Computed values

C$_2$H$_6$O$_6$P$_2$Pu (P2$_1$/c, monoclinic) was studied in r2SCAN+rVV10, where its G-modulus equals 9.9 GPa, its Young's modulus of elasticity equals 25.4 GPa, its Poisson's ratio equals 0.29, its ρ equals 3.65 g/cm³, its bulk modulus (K) equals 19.8 GPa and its universal anisotropy index A^U equals 1.7.
AlCaLa$_2$N (P4/mmm, tetragonal) was studied in r2SCAN+rVV10, where its G-modulus equals 45.5 GPa, its Young's modulus of elasticity equals 111 GPa, its Poisson's ratio equals 0.22, its ρ equals 4.71 g/cm³, its bulk modulus (K) equals 66.3 GPa and its universal anisotropy index A^U equals 0.04.
Fe$_5$Zn$_3$ (Cmmm, orthorhombic) was studied in r2SCAN, where its G-modulus equals 51.1 GPa, its Young's modulus of elasticity equals 137 GPa, its Poisson's ratio equals 0.34, its ρ equals 7.99 g/cm³, its bulk modulus (K) equals 143 GPa and its universal anisotropy index A^U equals 8.2.
In the lab, Tl2S5 (P212121) shows a density of 5.19 g/cm³ (orthorhombic). Within r2SCAN+rVV10, thallium pentasulfide (P2$_1$2$_1$2$_1$, orthorhombic) is found to have a G-modulus of 7.9 GPa, a Young's modulus of elasticity of 20.8 GPa, a Poisson's ratio of 0.32, a ρ of 5.25 g/cm³, a bulk modulus (K) of 19.7 GPa and a universal anisotropy index A^U of 0.26.
Experiment gives WBe2 (P63/mmc) a density of 10.744 g/cm³ (X-ray density). C14 WBe2 (P63/mmc) was studied in r2SCAN, where its G-modulus equals 185 GPa, its Young's modulus of elasticity equals 437 GPa, its Poisson's ratio equals 0.18, its ρ equals 10.8 g/cm³, its bulk modulus (K) equals 228 GPa and its universal anisotropy index A^U equals 0.00.
In the lab, Hg (solid, R-3m) shows a Young's modulus of 27.4 GPa (83 K), a Poisson's ratio of 0.364 (83 K), a density of 14.2 g/cm³ (solid) and a bulk modulus of 38.2 GPa (solid, below room temperature). Within r2SCAN, mercury (Cmmm, orthorhombic) is found to have a G-modulus of 4.2 GPa, a Young's modulus of elasticity of 11.9 GPa, a Poisson's ratio of 0.43, a ρ of 12.6 g/cm³, a bulk modulus (K) of 29.3 GPa and a universal anisotropy index A^U of 14.
Within r2SCAN+U, F$_5$O$_2$V$_3$ (Immm, orthorhombic) is found to have a G-modulus of 18.8 GPa, a Young's modulus of elasticity of 50.7 GPa, a Poisson's ratio of 0.35, a ρ of 2.95 g/cm³, a bulk modulus (K) of 52.5 GPa and a universal anisotropy index A^U of 5.8.
Within r2SCAN, AuCaSi (Imm2, orthorhombic) is found to have a G-modulus of 50.7 GPa, a Young's modulus of elasticity of 127 GPa, a Poisson's ratio of 0.25, a ρ of 7.33 g/cm³, a bulk modulus (K) of 82.5 GPa and a universal anisotropy index A^U of 0.24.
Within r2SCAN, LaPd5Si2 (Immm) is found to have a G-modulus of 53.1 GPa, a Young's modulus of elasticity of 142 GPa, a Poisson's ratio of 0.33, a ρ of 8.88 g/cm³, a bulk modulus (K) of 141 GPa and a universal anisotropy index A^U of 0.53.
Ag$_2$AsAuTe$_4$ (P2/m, monoclinic) was studied in r2SCAN+rVV10, where its G-modulus equals 22.9 GPa, its Young's modulus of elasticity equals 59.8 GPa, its Poisson's ratio equals 0.31, its ρ equals 8.22 g/cm³, its bulk modulus (K) equals 49.7 GPa and its universal anisotropy index A^U equals 1.3.
Within r2SCAN, FeGaIr (P-62m, hexagonal) is found to have a G-modulus of 69.3 GPa, a Young's modulus of elasticity of 185 GPa, a Poisson's ratio of 0.34, a ρ of 12.6 g/cm³, a bulk modulus (K) of 187 GPa and a universal anisotropy index A^U of 0.46.
BaMg4Sn3 (P4/mmm) was studied in r2SCAN, where its G-modulus equals 32.2 GPa, its Young's modulus of elasticity equals 77.4 GPa, its Poisson's ratio equals 0.20, its ρ equals 4.37 g/cm³, its bulk modulus (K) equals 43.2 GPa and its universal anisotropy index A^U equals 0.14.
Within r2SCAN, As$_6$O$_{24}$SrTi$_4$ (R-3, rhombohedral) is found to have a G-modulus of 44.1 GPa, a Young's modulus of elasticity of 106 GPa, a Poisson's ratio of 0.20, a ρ of 3.75 g/cm³, a bulk modulus (K) of 56.2 GPa and a universal anisotropy index A^U of 0.44.
Experimentally, Tm (P63/mmc) has a bulk modulus of 45 GPa (293 K, adiabatic). Experimentally, Tm (hcp, P63/mmc) has a shear modulus of 29.1 GPa, a Young's modulus of 73.9 GPa, a Poisson's ratio of 0.213 and a density of 9.32 g/cm³ (298 K). Within r2SCAN, Tm (Fm-3m) is found to have a G-modulus of 21.5 GPa, a Young's modulus of elasticity of 55.0 GPa, a Poisson's ratio of 0.28, a ρ of 9.33 g/cm³, a bulk modulus (K) of 41.0 GPa and a universal anisotropy index A^U of 0.88.
Within r2SCAN, SrGa2Al2 (I4/mmm) is found to have a G-modulus of 39.8 GPa, a Young's modulus of elasticity of 98.2 GPa, a Poisson's ratio of 0.23, a ρ of 4.46 g/cm³, a bulk modulus (K) of 61.1 GPa and a universal anisotropy index A^U of 0.01.
Within r2SCAN, Y2Ir5B4 (Fmmm) is found to have a G-modulus of 121 GPa, a Young's modulus of elasticity of 309 GPa, a Poisson's ratio of 0.28, a ρ of 13 g/cm³, a bulk modulus (K) of 230 GPa and a universal anisotropy index A^U of 0.23.
CuK$_2$Sb (Cmcm, orthorhombic) was studied in r2SCAN+rVV10, where its G-modulus equals 9.4 GPa, its Young's modulus of elasticity equals 24.5 GPa, its Poisson's ratio equals 0.31, its ρ equals 3.46 g/cm³, its bulk modulus (K) equals 20.8 GPa and its universal anisotropy index A^U equals 3.1.
When VPd3 (alloy, Fm-3m) is measured, the shear modulus is 68.5 GPa (ultrasonic sound velocities at 10 MHz) and the bulk modulus is 179.7 GPa (ultrasonic sound velocities at 10 MHz). Within r2SCAN, D022 VPd3 (I4/mmm) is found to have a G-modulus of 76.4 GPa, a Young's modulus of elasticity of 202 GPa, a Poisson's ratio of 0.32, a ρ of 10.6 g/cm³, a bulk modulus (K) of 185 GPa and a universal anisotropy index A^U of 1.4.
Within r2SCAN, K4P2S6·4H2O (P21/c) is found to have a G-modulus of 8.9 GPa, a Young's modulus of elasticity of 23.3 GPa, a Poisson's ratio of 0.31, a ρ of 1.98 g/cm³, a bulk modulus (K) of 20.6 GPa and a universal anisotropy index A^U of 1.1.
Al$_4$HfZn (Cmmm, orthorhombic) was studied in r2SCAN, where its G-modulus equals 54.6 GPa, its Young's modulus of elasticity equals 140 GPa, its Poisson's ratio equals 0.28, its ρ equals 5.92 g/cm³, its bulk modulus (K) equals 104 GPa and its universal anisotropy index A^U equals 0.40.
Within r2SCAN, Ag3CuRh2O6 (C2/m) is found to have a G-modulus of 38.0 GPa, a Young's modulus of elasticity of 105 GPa, a Poisson's ratio of 0.39, a ρ of 7.68 g/cm³, a bulk modulus (K) of 151 GPa and a universal anisotropy index A^U of 4.2.
Al$_4$S$_7$Sr (Pmn2$_1$, orthorhombic) was studied in r2SCAN, where its G-modulus equals 13.5 GPa, its Young's modulus of elasticity equals 33.2 GPa, its Poisson's ratio equals 0.23, its ρ equals 2.51 g/cm³, its bulk modulus (K) equals 20.1 GPa and its universal anisotropy index A^U equals 1.1.
Within r2SCAN, FeNiSi (P63/mmc) is found to have a G-modulus of 61.1 GPa, a Young's modulus of elasticity of 166 GPa, a Poisson's ratio of 0.36, a ρ of 7.07 g/cm³, a bulk modulus (K) of 194 GPa and a universal anisotropy index A^U of 1.1.
Within r2SCAN+U, BaFeSn2F8 (P-1) is found to have a G-modulus of 18.4 GPa, a Young's modulus of elasticity of 48.5 GPa, a Poisson's ratio of 0.32, a ρ of 4.94 g/cm³, a bulk modulus (K) of 42.6 GPa and a universal anisotropy index A^U of 3.5.